LuCoPO (space group P4/nmm), -0.75% biaxial strain in the (001) plane by LDA -> magnetic moment 0.10 μB per atom
barium ruthenium thallium oxide (Ba2RuTlO6) (space group Fm-3m, #225), fixed Ba2RuAlO6 cell by PBEsol -> magnetic moment 0.30 μB per atom
diiron silicide (space group P-3m1, #164) by LDA (VWN) -> magnetic moment 0.65 μB per atom
intermetallic Ti3Au2Pb (space group P4/mmm, #123) by r2SCAN -> magnetic moment 0.66 μB per atom
VCu3 (space group Pm-3m) by OFR2 -> magnetic moment 0.77 μB per atom
intermetallic ZrScFePd (space group I4/mmm, #139) by vdW-DF-cx -> magnetic moment 0.13 μB per atom
MgMn3SeTe3 (space group C2, #5), fixed MgMn3STe3 cell by HSE06 -> magnetic moment 0.00 μB per atom
chromium silicon tritelluride (space group R-3, #148), +2.4% strain applied along the [1-100] axis by rVV10 -> magnetic moment 0.60 μB per atom; vs measured: unstrained CrSiTe3 (R-3): saturation moment per atom 0.56 μB (single crystal, 2 K, vibrating sample magnetometry)